SiSn (P-3m1) was studied in AM05 (remark: doubtful), where its theoretical E_g (direct) equals 0.284 eV.
Li2BaSnO4 (I-42m) was studied in DD-r²SCANH, where its theoretical E_g (direct) equals 5.501 eV.
Within HSE06 hybrid DFT, Rb2ScAlF4Cl4 (I4/mmm) is found to have a theoretical E_g (direct) of 6.131 eV.
Within GW (G0W0@PBEsol), BaLaNO (Pca2_1) is found to have a theoretical E_g (direct) of 1.671 eV.
Within PBE0-1/3, Ag2SnSe2Te (Cmc21) is found to have a theoretical E_g (direct) of 2.106 eV.
NaH3NBr (P2_1) was studied in DFT (PBEsol), where its theoretical E_g (direct) equals 4.086 eV.
Within HSE06 hybrid DFT, BaSr2Zn3O6 (C2) is found to have a theoretical E_g (direct) of 3.821 eV and a directional harmonic mean hole mass ⟨1/m_h*⟩⁻¹ of 1.897 m0.
Cd2Sn2AsSb3 (C2) (-1.5% biaxial strain in the (100) plane) was studied in HSE06 hybrid DFT, where its theoretical E_g (direct) equals 0.199 eV.
ZnCd5O6 (P31m) was studied in r2SCAN meta-GGA, where its theoretical E_g (direct) equals 0.213 eV.
PbCl2-type cadmium(II) fluoride (+1% biaxial strain in the (010) plane) was studied in HSE06 hybrid DFT, where its theoretical E_g (direct) equals 4.987 eV, its E_strain equals 0.858 meV per atom and its average in-plane stress (σ_xx + σ_yy)/2 (tensile > 0) equals 1.362 GPa. As measured, unstrained CdF2 (Fm-3m) has a smallest direct gap of 8.4 eV.
Within r2SCAN meta-GGA, MgZn2WN4 (I-42m) is found to have a theoretical E_g (direct) of 2.648 eV.
YSc6InN8 (C2/m) was studied in PBE0, where its theoretical E_g (direct) equals 2.138 eV.